How well do first-principles methods describe C16H20O2 (P-1)?

Volume: calculated: r2SCAN+rVV10 8.18 Å³/atom | lab: 8.65 Å³/atom (100 K, diffraction)